LiPd2Tl in I4/mmm by DFT-r2SCAN => lattice constant a 4.151 Å, lattice constant c 7.499 Å [measured: a = 4.137, c = 7.318 Å (ternary variant of Al3Ti type)]
BaPd2Sb2 in P4/nmm by DFT-r2SCAN => lattice constant a 4.777 Å, lattice constant c 10.763 Å
vacancy-compensated Pb-doped Pca2₁ HfO2, Pb on 3.12% of cation sites and vacancies on 1.56% of O sites, stress-free, one quasi-random Hf31PbO63 cell by DFT (LDA) (remark: not checked against measurements) => lattice constant a 5.197 Å, lattice constant b 4.973 Å, lattice constant c 5.015 Å
Mg/O co-substituted zinc-blende AlN with cation-site Mg and anion-site O fractions of 2.08% and 2.08% respectively, stress-free, one quasi-random Al47MgN47O cell by r²SCAN+rVV10 (remark: not checked against measurements) => lattice constant a 4.370 Å
ScCo2Si2 in I4/mmm by RPBE => lattice constant a 3.800 Å, lattice constant c 9.6755 Å
rock salt Al0.67Sc0.33N with Ca on 12.5% of the cation sites and compensating vacancies on 4.17% of the N sites, stress-free, one quasi-random Al26Sc16Ca6N46 cell by r²SCAN+rVV10 (remark: not checked against measurements) => lattice constant a 4.349 Å
cubic rocksalt (B1) GaN with 29.2% scandium substitution on the cation sublattice, stress-free, one quasi-random Ga34Sc14N48 cell by DFT-r2SCAN => lattice constant a 4.311 Å
layered hexagonal (held flat) AlN with In on 41.7% of the cation sites, stress-free, one quasi-random Al28In20N48 cell by DFT-PBEsol (remark: not checked against measurements) => lattice constant a 3.470 Å, lattice constant c 4.564 Å
LuCd2 in P6/mmm by DFT-PBEsol (remark: the lattice has imaginary phonons at 295 K in one or more functionals) => lattice constant a 4.844 Å, lattice constant c 3.293 Å
polar o-phase of ZrO2 (Pca2₁), (111) film at +2% biaxial strain by r²SCAN+rVV10 (remark: not checked against measurements) => lattice constant a 5.321 Å, lattice constant b 5.101 Å, lattice constant c 5.115 Å
wurtzite GaN with Zn on 8.33% of the cation sites and Ti on 8.33% of the cation sites, stress-free, one quasi-random Ga40Zn4Ti4N48 cell by DFT-HSE06 (remark: not checked against measurements) => lattice constant a 3.204 Å, lattice constant c 5.178 Å
wurtzite-type GaN with strontium substituted on 12.5% and germanium on 12.5% of the cation sites, stress-free, one quasi-random Ga36Sr6Ge6N48 cell by DFT-r2SCAN (remark: not checked against measurements) => lattice constant a 3.279 Å, lattice constant c 5.305 Å
random bcc W0.5Ta0.5 alloy by DFT-r2SCAN => lattice constant a 3.228 Å, mean Ta-Ta bond length 2.824 Å, mean Ta-W bond length 2.796 Å, mean W-W bond length 2.769 Å
vacancy-compensated Al-doped Pca2₁ HfO2, Al on 6.25% of cation sites and vacancies on 1.56% of O sites, (111) film at -1% biaxial strain, one quasi-random Hf30Al2O63 cell by DFT (LDA) (remark: not checked against measurements) => lattice constant a 5.144 Å, lattice constant b 4.951 Å, lattice constant c 4.961 Å
rutile stannic oxide in P4_2/mnm by DFT-PBEsol => lattice constant a 4.772 Å, lattice constant c 3.216 Å [measured: a = 4.73, c = 3.18 Å (cassiterite)]
vacancy-compensated Bi-doped Pca2₁ Hf0.5Zr0.5O2, Bi on 12.5% of cation sites and vacancies on 3.12% of O sites, stress-free, one quasi-random Hf14Zr14Bi4O62 cell by DFT (LDA) (remark: not checked against measurements) => lattice constant a 5.265 Å, lattice constant b 5.051 Å, lattice constant c 5.070 Å
vacancy-compensated Ni-doped Pca2₁ ZrO2, Ni on 3.12% of cation sites and vacancies on 1.56% of O sites, stress-free, one quasi-random Zr31NiO63 cell by DFT-HSE06 (remark: not checked against measurements) => lattice constant a 5.266 Å, lattice constant b 5.055 Å, lattice constant c 5.094 Å
wurtzite-type GaN with strontium substituted on 4.17% and titanium on 4.17% of the cation sites, stress-free, one quasi-random Ga44Sr2Ti2N48 cell by DFT-r2SCAN (remark: not checked against measurements) => lattice constant a 3.222 Å, lattice constant c 5.221 Å
In-substituted Ga0.75Sc0.25N in the layered hexagonal phase, kept flat, with In at 2.08% cation-site occupancy, stress-free, one quasi-random Ga35Sc12InN48 cell by DFT-r2SCAN (remark: not checked against measurements) => lattice constant a 3.425 Å, lattice constant c 4.608 Å
Ruddlesden–Popper (RP) compound Ca2ZrO4, (001) film at 0% biaxial strain, space group Pbca, the ideal Ruddlesden-Popper cell's axes a ≤ b by r²SCAN+rVV10 (remark: not checked against measurements) => lattice constant a 4.050 Å, lattice constant b 4.050 Å, lattice constant c 11.786 Å, volume per formula unit 96.66 Å³, mean bond angle at the anions that join octahedra 147.0 degrees
SrAl2Ge2 in P-3m1 by DFT-r2SCAN => lattice constant a 4.226 Å, lattice constant c 7.473 Å [measured: a = 4.216, c = 7.443 Å (trigonal CaAl2Si2-type, single crystal, 200 K, single-crystal X-ray diffraction)]
La-substituted Al0.75Sc0.25N in the layered hexagonal phase, kept flat, with La at 16.7% cation-site occupancy, clamped to the wurtzite phase's (0001) plane at +2% biaxial strain, one quasi-random Al28Sc12La8N48 cell by DFT (LDA) (remark: not checked against measurements) => lattice constant a 3.407 Å, lattice constant c 4.625 Å
WSi2 in I4/mmm, C11b structure, under a constant hydrostatic pressure of 8 GPa by RPBE => lattice constant a 3.201 Å, lattice constant c 7.812 Å [measured: WSi2 (tetragonal, I4/mmm) at ambient pressure: a = 3.21, c = 7.88 Å]
LaScO3 in its perovskite form, (001) film at -2% biaxial strain, space group P21/m, pseudocubic axes a ≤ b by DFT (LDA) (remark: not checked against measurements) => lattice constant a 3.913 Å, lattice constant b 3.913 Å, lattice constant c 4.066 Å, volume per formula unit 62.24 Å³, mean bond angle at the anions that join octahedra 148.5 degrees, largest deviation of a cell angle from 90° 1.0 degrees
wurtzite AlN with B on 12.5% of the cation sites and Y on 12.5% of the cation sites, stress-free, one quasi-random Al36B6Y6N48 cell by DFT (LDA) (remark: not checked against measurements) => lattice constant a 3.154 Å, lattice constant c 4.895 Å
perovskite cell of 4 SrTiO3 units with 1 of its strontium atoms replaced by barium, (001) film at -2% biaxial strain, space group Cmm2, pseudocubic axes a ≤ b by DFT (LDA) (remark: not checked against measurements; for one orientation of the dopants) => lattice constant a 3.802 Å, lattice constant b 3.802 Å, lattice constant c 3.962 Å, volume per formula unit 57.26 Å³, mean bond angle at the anions that join octahedra 171.8 degrees
wurtzite GaN with Lu on 8.33% of the cation sites, (0001) film at +1% biaxial strain, one quasi-random Ga44Lu4N48 cell by DFT-PBEsol (remark: not checked against measurements) => lattice constant a 3.258 Å, lattice constant c 5.181 Å
scandium-doped wurtzite GaN (16.7% of cation sites), (0001) film at +3% biaxial strain, one quasi-random Ga40Sc8N48 cell by DFT-PBEsol (remark: not checked against measurements) => lattice constant a 3.335 Å, lattice constant c 5.083 Å
Mg+Hf co-substituted Al0.67Sc0.33N in the zinc blende structure (cation site fractions: Mg 8.33%, Hf 8.33%), stress-free, one quasi-random Al24Sc16Hf4Mg4N48 cell by DFT-r2SCAN (remark: not checked against measurements) => lattice constant a 4.614 Å
wurtzite-type Al0.67Sc0.33N with zinc substituted on 8.33% and hafnium on 8.33% of the cation sites, stress-free, one quasi-random Al24Sc16Hf4Zn4N48 cell by DFT (LDA) (remark: not checked against measurements) => lattice constant a 3.334 Å, lattice constant c 4.799 Å
zinc blende GaN with Mg on 4.17% of the cation sites and Nb on 2.08% of the cation sites, stress-free, one quasi-random Ga45Mg2NbN48 cell by r²SCAN+rVV10 (remark: not checked against measurements) => lattice constant a 4.506 Å
vacancy-compensated Be-doped Pca2₁ Hf0.5Zr0.5O2, Be on 3.12% of cation sites and vacancies on 1.56% of O sites, stress-free, one quasi-random Zr16Hf15BeO63 cell by DFT-PBEsol (remark: not checked against measurements) => lattice constant a 5.237 Å, lattice constant b 5.033 Å, lattice constant c 5.073 Å